- Cd₃ZnSe₄ (space group R3m), P = 4 GPa: HSE cell volume per atom 26 A^3/atom
- MgTeO₄ (space group I-4): HSEsol cell volume per atom 22 A^3/atom
- Mo₂WRu₃Ni₆ (space group C2/m): GGA-PBEsol cell volume per atom 12 A^3/atom
- CdHg₃STe₃ (space group Amm2), (001)-plane biaxial strain: +1.6%: Stillinger-Weber (force field) cell volume per atom 32 A^3/atom
- Nb4Mn (space group I4/m), +1% biaxial strain in the (001) plane: r²SCAN cell volume per atom 17 A^3/atom
- MnNiO₂ (space group Cmmm), P = 4 GPa: GGA-PBEsol cell volume per atom 9 A^3/atom
- MoRh₂Al₃ (space group P4/mmm): optPBE-vdW cell volume per atom 14 A^3/atom
- GaP (space group I4/m), at 1 GPa: HSE cell volume per atom 18 A^3/atom; vs experiment: GaP (F-43m) at ambient pressure: volume 20.24 Å³/atom (diffraction)